## ordered Hf0.5Ti0.5B2 (P6/mmm), 2 + 2 superlattice
HSEsol+SOC results
volume: 9.0 Å^3/atom

## Pb2CdI6 (P-31m)
r2SCAN+D3(BJ) results
volume: 41.1 Å^3/atom

## WN2 (Fd-3m)
LDA results
volume: 24.8 Å^3/atom
expt.: WN2 (R-3m): volume = 13.18 Å³/atom (diffraction)

## Cd2MgS2Te (Imm2)
TPSS results
volume: 28.2 Å^3/atom

## TaW2MoP4 (Amm2)
OFR2 results
volume: 14.7 Å^3/atom

## Hf2TiSSe5 (Cm), at 1.5 GPa
optB88-vdW results
volume: 23.3 Å^3/atom

## BaCaAg4S4 (C2/m)
r²SCAN results
volume: 22.5 Å^3/atom

## Cs4AgI3 (Cmmm)
AM05 results
volume: 59.1 Å^3/atom

## MnPtF6 (R-3), +3% uniaxial strain along [11-20]
HSE06 results
volume: 14.6 Å^3/atom
expt.: unstrained MnPtF6 (R-3): volume = 13.30 Å³/atom (diffraction)

## Ta2MoPd (P4/mmm)
HSE06 results
volume: 16.5 Å^3/atom

## ScRhNiGa (F-43m)
mBEEF results
volume: 14.3 Å^3/atom

## Cd4SSe2Te (R3m), +1% biaxial strain in the (10-10) plane
PBEsol results
volume: 28.9 Å^3/atom

## BaZrPb2O6 (P4mm)
PBEsol results
volume: 15.1 Å^3/atom

## TiTa4Mo (P-1)
HSE06 results
volume: 17.5 Å^3/atom

## ordered Rb0.8K0.2H (R-3m)
PET-OMat-S (machine-learned potential) results
volume: 26.7 Å^3/atom

## Sc3In2Sn (P4/mmm)
r²SCAN results
volume: 22.4 Å^3/atom

## Al6PAs5 (C222), +0.75% biaxial strain in the (001) plane
OFR2 results
volume: 22.5 Å^3/atom

## IrCu2Al (F-43m)
PET-OMat-S (machine-learned potential) results
volume: 13.1 Å^3/atom

## ordered Zr2In0.5Al0.5 (P-6m2)
LDA results
volume: 20.3 Å^3/atom

## CsMgAgS2 (Cmme), +1.5% biaxial strain in the (010) plane
PET-OMAD-S+D3(BJ) (machine-learned potential) results
volume: 24.9 Å^3/atom

## CaAg3Ga2 (Cmmm), -1% biaxial strain in the (001) plane
MACE-MPA-0 (machine-learned potential) results
volume: 20.0 Å^3/atom

## In2Al5As4Sb3 (R3m)
LDA results
volume: 26.3 Å^3/atom

## CaZrIr (P4/nmm)
r²SCAN results
volume: 24.7 Å^3/atom

## beta-W-type Nb3In, +0.5% biaxial strain in the (110) plane
r²SCAN results
volume: 18.7 Å^3/atom
expt.: unstrained Nb3In (Pm-3n): volume = 18.64 Å³/atom (diffraction)

## Hf2GaN (R-3m)
rev-vdW-DF2 results
volume: 15.3 Å^3/atom

## La4Sc (R-3m), at 1.5 GPa
r²SCAN results
volume: 32.5 Å^3/atom

## Co4ZrTaSi4 (Cmmm), -0.8% biaxial strain in the (001) plane
PBEsol results
volume: 12.6 Å^3/atom

## RbGaH4 (F-43m), +0.5% biaxial strain in the (111) plane
LDA results
volume: 15.6 Å^3/atom

## Ni2Ga2Al (P-3m1)
PET-OMAD-S (machine-learned potential) results
volume: 13.4 Å^3/atom

## SrLiO2 (P4/mmm)
MACE-MPA-0 (machine-learned potential) results
volume: 13.8 Å^3/atom

## Cd3Zn3S2Te4 (Cm), +0.5% biaxial strain in the (001) plane
PBEsol results
volume: 27.9 Å^3/atom

## 6H-Ba4Ta2O9 (P63/m)
SevenNet-l3i5 (machine-learned potential) results
volume: 18.3 Å^3/atom
expt.: volume = 17.83 Å³/atom (diffraction)